DFT results

Calculations on ZnCdBa$_{2}$ (Fm$\bar{3}$m, No. 225) with phonons alone in PBEsol, at 300 K yield a mean free path of electrons at 300 K of 5.8 nm.

With DFT (r2SCAN), we obtain for ZnCa$_{2}$N$_{2}$ (I4/mmm, No. 139) a volume of 15.9 Å³ per atom. As measured, it has a volume of 16.26 Å³/atom (diffraction).

With DFT (r2SCAN), we obtain for GaCsO$_{2}$ (Imma, No. 74) a volume of 21.1 Å³ per atom.

Calculations on InSb$_{2}$S$_{4}$Cl (C2/m, No. 12) with r2SCAN+rVV10 yield a density of 4.74 g/cm³, an energy above competing phases of 28 meV/atom and a cohesive energy of 3.32 eV/atom.

Calculations on CdCuGeSi$_{2}$As$_{5}$ (P1, No. 1) with hybrid DFT (HSE06) yield an energy of formation of -0.11 eV per atom.

Calculations on Au$_{3}$K$_{3}$As$_{2}$ (R$\bar{3}$m, No. 166) with r2SCAN+rVV10 (remark: without LO-TO splitting) yield a top optical phonon of 227 cm⁻¹.

With hybrid DFT (HSE06), we obtain for MnAs2 (I212121) a calculated least direct gap of 1.31 eV.

Calculations on LuNaO$_{2}$ (R$\bar{3}$m, No. 166) with DFT (r2SCAN) yield a density of 7.31 g/cm³, an energy above competing phases of -141 meV/atom and a cohesive energy of 5.83 eV/atom.

With DFT (r2SCAN), we obtain for PbF$_{4}$ (R3m, No. 160) a volume of 13.6 Å³ per atom. In the lab, PbF4 (I4/mmm) shows a volume of 14.48 Å³/atom (diffraction).

Calculations on TlSnClF2 (Amm2) with rev-vdW-DF2 yield a volume of 25.4 Å³ per atom.

Calculations on Be$_{3}$Y$_{2}$Si$_{6}$O$_{18}$ (P6/mcc, No. 192) with DFT (r2SCAN) yield a density of 2.89 g/cm³, an energy above competing phases of 26 meV/atom and a cohesive energy of 6.58 eV/atom.

With r2SCAN+rVV10, we obtain for Bi$_{4}$Ni$_{3}$La$_{2}$ (P4mm, No. 99) a volume of 23.5 Å³ per atom.

With rev-vdW-DF2, we obtain for AgCa$_{2}$SbTe$_{4}$ (Cmmm, No. 65) a density of 5.64 g/cm³, an energy above competing phases of 36 meV/atom and a states at Fermi level of 0.07 per eV per atom.

Calculations on rhombohedral pyrochlore Zn$_{2}$La$_{3}$Sb$_{3}$O$_{14}$ with DFT (r2SCAN) yield a density of 6.54 g/cm³, an energy above competing phases of -6 meV/atom and a cohesive energy of 5.24 eV/atom.

Calculations on CuPt$_{2}$Li (R$\bar{3}$m, No. 166) with DFT (PBEsol) yield a resistivity at 300 K of a square wire 8 nm wide of 7.6 μΩ cm.

Calculations on Sn$_{2}$CdF$_{6}$ (P1, No. 1) with DFT (r2SCAN) yield a calculated least direct gap of 3.03 eV.